Calculated properties

| compound | space group | theory | result | lab value |
|---|---|---|---|---|
| molybdenum dioxide (MoO2) | Pnma, no. 62 | r²SCAN+U | Mo 4d PDOS per atom integrated over occupied states 3.7; DOS-weighted average of E − EF over occupied Mo 4d states -4.21 eV; O 2p PDOS per atom integrated over occupied states 4.9; DOS-weighted average of E − EF over occupied O 2p states -4.74 eV | - |
| Y3Rh4P4 | Immm, no. 71 | DFT-r2SCAN | bulk modulus B 160 GPa | - |
| LiBa4Pu3O12 | C2/m | r²SCAN+U | VBM offset between the two spin channels 0.23 eV; opposite-spin conduction band edge above the CBM 0.07 eV | - |
| CsLi2TlBr6 | P1, no. 1 | r²SCAN+rVV10 | electron m* at 18° relative to [110] 0.43 mₑ; effective mass mn* for electrons 2° away from the c axis 0.72 mₑ; electron m* at 8° relative to [1−10] 4.4 mₑ | - |
| CuIrS2 | C2/m, no. 12 | DFT-HSE06 | calculated minimum direct band gap 1.75 eV; calculated band gap including spin-orbit coupling 1.35 eV; calculated lowest direct bandgap including spin-orbit interaction 1.77 eV | - |
| Pr2USe5 | Pnma, no. 62 | r²SCAN+rVV10 | maximum atomic-sphere spin moment excluding 4f moments 1.95 Bohr magnetons; avg. spin splitting (VBM − 1 eV to VBM) 0.009 eV; average spin splitting in the lowest 1 eV of unoccupied states 0.006 eV; energy of the lowest competing magnetic order relative to the lowest altermagnetic order 0.3 meV per magnetic atom | - |
| LiNpN2 | I41/amd | DFT-r2SCAN | NN Li–N separation 2.23 Å; NN Np–N separation 2.23 Å | - |
| Y5PtIn4 | P4/mmm, no. 123 | DFT-r2SCAN | shear modulus of elasticity 28.6 GPa; E 75.4 GPa; negative ratio of transverse to axial strain 0.32; density 7.17 g/cc; bulk modulus of elasticity 68.4 GPa; universal elastic anisotropy index 1.7 | - |
| Cu5Au4Ga | P-1, no. 2 | DFT-r2SCAN | ρλ product along the least favorable axis 11.3 ×10⁻¹⁶ Ω m² | - |
| HZO (HfZrO4) | P-1, no. 2 | r²SCAN + spin-orbit coupling | valence-band spin splitting Δv 0.00 meV; valence-band spin-splitting coefficient α 0.00 eV Å; conduction-band spin splitting 0.00 meV; conduction-band spin-splitting coefficient α 0.00 eV Å | - |
| Ac2NiCoO6 | R-3, no. 148 | DFT-HSE06 | calculated energy band gap 0.76 eV | - |
| Fe6RhPd | Cmmm, no. 65 | DFT-r2SCAN | magnetization M 2.37 μB per atom | - |
| Sr2LaPaAs4 | P2/m, no. 10 | r²SCAN+rVV10 shifted to the HSE06 gap | refractive index n at 39° from [100] (λ = 589 nm) 3.25; refractive index n for 589 nm light polarised at 19° to the c axis 3.36; index of refraction along b at a wavelength of 589 nm 3.77 | - |
| C11H11N5O5 | P-1, no. 2 | r²SCAN+rVV10 | n-type DOS effective mass 8.1 mₑ; conduction band effective density of states Nc at 300 K 5.7e+20 cm^-3; E_CB2 − E_CB1 0.04 eV; effective mass of holes 11 mₑ; m*_DOS,h 8.7 mₑ; Nv at 300 K 6.4e+20 cm^-3 | - |
| Mg3Zn2As4 | C2/m, no. 12 | DFT-r2SCAN | free-carrier plasma frequency 2.00 eV; vF,rms 4.34 ×10⁵ m/s; ρ0 × λ 58.4 ×10⁻¹⁶ Ω m²; lowest plasma frequency ωp 1.53 eV; maximum plasma energy ħω_p 2.21 eV; best-axis ρλ 47.5 ×10⁻¹⁶ Ω m² | - |
| calcium magnesium silicide (CaMgSi) | F-43m, no. 216 | DFT-HSE06 | calculated energy band gap 1.08 eV | CaMgSi (Pnma): band gap 0.26 eV (photoemission) |
| Sr2MgAg3As4 | P-4m2, no. 115 | DFT-r2SCAN | density of states at the Fermi level 0.13 per eV per atom | - |
| KFe2PdCl8 | C2/m, no. 12 | DFT-HSE06 | calculated minimum direct band gap 1.70 eV | - |
| Ba2MnScSe5 | Cmc21, no. 36 | r²SCAN+rVV10 | free-carrier plasma frequency 1.12 eV; vF,rms 2.24 ×10⁵ m/s; ρ0 × λ 90.3 ×10⁻¹⁶ Ω m²; lowest plasma frequency ωp 0.43 eV; maximum plasma energy ħω_p 1.66 eV; best-axis ρλ 41.3 ×10⁻¹⁶ Ω m² | - |
| CaIrSi2 | Cmcm | DFT-r2SCAN | abs. cross section per particle volume (small sphere in water, 400–700 nm) 22 μm²/μm³; abs. cross section per particle volume (small sphere in water, 700–1350 nm) 7.5 μm²/μm³ | - |
| Sc3RhIn2Al3 | P-62m, no. 189 | DFT-r2SCAN | unsigned quadrupole coupling constant (QCC) of Al 7.07 MHz; frequency of the uppermost Al NQR line 2.11 MHz | - |
| Ba2VBr6 | P21/c | r²SCAN+U+rVV10 | formation enthalpy -2.10 eV/atom | - |
| HfRh5Al4 | P4/mmm, no. 123 | DFT-r2SCAN | Hf-site Vzz -15.8 ×10²¹ V/m²; quadrupole asymmetry parameter for hafnium 0.00; unsigned quadrupole coupling constant (QCC) of Hf 1288 MHz; frequency of the uppermost Hf NQR line 276 MHz | - |
| La6Ge2TeSe3 | C2/m, no. 12 | r²SCAN+rVV10 | DOS-weighted average of E − EF over occupied Ge 4p states -1.32 eV; Te 5s PDOS per atom integrated over occupied states 1.5; DOS-weighted average of E − EF over occupied Te 5s states -12.01 eV; Te 5p PDOS per atom integrated over occupied states 4.3; DOS-weighted average of E − EF over occupied Te 5p states -3.73 eV; Se 4p PDOS per atom integrated over occupied states 4.5 | - |
| bismuth oxide (Bi2O3) | P1, no. 1 | DFT-HSE06 | calculated minimum direct band gap 2.66 eV; calculated band gap including spin-orbit coupling 2.33 eV; calculated lowest direct bandgap including spin-orbit interaction 2.35 eV | Bi2O3 (phase not stated): band gap 2.8 eV (300 K, direct); Bi2O3 (β, tetragonal, P-421c): band gap 2.58 eV |
| YZrAu6 | Pmm2, no. 25 | DFT-r2SCAN | ε2^inter(3 eV) 11; ε2^inter(5 eV) 9.8 | - |
| Li8IrO6 | R-3 | DFT-r2SCAN | NN Li–O separation 1.87 Å; NN Ir–O separation 2.06 Å | - |
| K2ICl | R-3m, no. 166 | r²SCAN+rVV10 | average net Bader charge per K atom 0.84 e; average net Bader charge per I atom -0.81 e; average net Bader charge per Cl atom -0.86 e | - |
| Ta2Nb9 | C2/m, no. 12 | DFT-r2SCAN | average net Bader charge per Ta atom -0.15 e; average net Bader charge per Nb atom 0.03 e | - |
| NaAc4Co3O12 | Im-3 | r²SCAN+U | formation enthalpy -2.51 eV/atom | - |
| Sr2CoGa3 | P63/mmc, no. 194 | DFT-r2SCAN | magnetization M 0.00 μB per atom | - |
| RhTe5 | Cmmm, no. 65 | r²SCAN+rVV10 | ρλ product along the least favorable axis 91.3 ×10⁻¹⁶ Ω m² | - |